Computed values

| crystal | space group | case | measured | functional | remark | result |
|---|---|---|---|---|---|---|
| TiCoNiZn | No. 216 | - | - | GAM | without LO-TO splitting | highest zone-center phonon 274 cm⁻¹ |
| CsSnI2Br | No. 47 | - | - | r2SCAN | - | density 4.391 g/cm³; mean distance to the nearest neighbour 3.268 Å; lattice constant a 4.577 Å; lattice constant b 5.755 Å; lattice constant c 8.403 Å; mean distance from the Sn site to its 6 nearest neighbours 3.100 Å |
| Pt7Ni | No. 225 | -3% [111] uniaxial strain, lateral dimensions fixed | - | mBEEF | doubtful: the cells may be in different spin or electronic states, so their differences needn't come from the stated change | magnetic moment 0.25 μB per atom |
| nickel | - | - | - | PBEsol+DMFT | - | largest lasting moment of a d shell in the paramagnet 0.317 μB; largest instantaneous moment of a d shell 1.039 μB; mass enhancement of the quasiparticles 2.246 |
| C4H10Cl2N6O4Zn | No. 14 | P = 8 GPa | C4H10Cl2N6O4Zn (P21/c): a = 8.02, b = 7.26, c = 11.54 Å (X-ray diffraction, on the paper's own axes) | r2SCAN | - | lattice constant a 7.793 Å; lattice constant b 6.986 Å; lattice constant c 10.86 Å; density 2.506 g/cm³; mean distance to the nearest neighbour 1.197 Å; shortest distance from H to its first shell of neighbours 1.009 Å |
| Sr3Fe2PbO9 | P-3m1 | - | - | PET-OMat-S (machine-learned potential) | - | lowest optical phonon at the zone centre (negative if imaginary) -100.9 cm⁻¹ |
| Al3SiCP2N | No. 8 | - | - | PBEsol | - | volume 14.7 Å³ per atom |
| Cs2NaZnF6 | No. 225 | ε_biax = +1% in the (111) plane, all other strains zero | - | HSE06 | - | computed band gap 0.00 eV |
| Ti4Mn | No. 87 | - | - | PET-OMat-S (machine-learned potential) | - | shear modulus (Hill average) 40.81 GPa; Young's modulus (Hill average) 110.2 GPa; elastic constant C11 178.9 GPa; elastic constant C12 96.96 GPa; elastic constant C13 81.84 GPa; elastic constant C33 224.4 GPa |
| BBO | No. 161 | +2% strain applied along the [0001] axis | unstrained BaB2O4 (beta, R3c): size of the birefringence 0.118; unstrained BaB2O4 (β, R3c): refractive index 1.66 (single crystal) | r2SCAN | - | lowest optical phonon at the zone centre (negative if imaginary) 48.43 cm⁻¹; mean electronic relative permittivity 2.665; long-wavelength refractive index (mean over directions) 1.632; birefringence (extraordinary less ordinary index) -0.118 |
| AgCuCoSn | No. 47 | shear strain of +3% between the [010] and [100] directions | - | optB88-vdW | - | density of states within about 0.2 eV of the Fermi level 0.729 states/eV per atom; mean Fermi velocity 3.305 10⁵ m/s; energy relative to the unstrained cell 3.526 meV/atom; shear stress 2.390 GPa |
| Os4Pd5 | I4/mmm | - | - | r²SCAN+rVV10 | - | formation energy 0.23 eV per atom |
| K2Cu2TiSe4 | C222 | - | - | HSE06 | - | volume 25.0 Å³ per atom |
| Al6GaP4As3 | No. 160 | under biaxial strain of +1.6% in the (0001) plane | - | PBEsol | - | computed band gap 1.09 eV |
| TiV3C3 | No. 160 | under biaxial strain of +3% in the (0001) plane | - | GFN1-xTB (tight binding) | - | volume 9.7 Å³ per atom |
| Al5P2As2Sb | C2 | on the lattice of Ga5P2As2Sb | - | MACE-MPA-0 (machine-learned potential) | - | bulk modulus 77 GPa |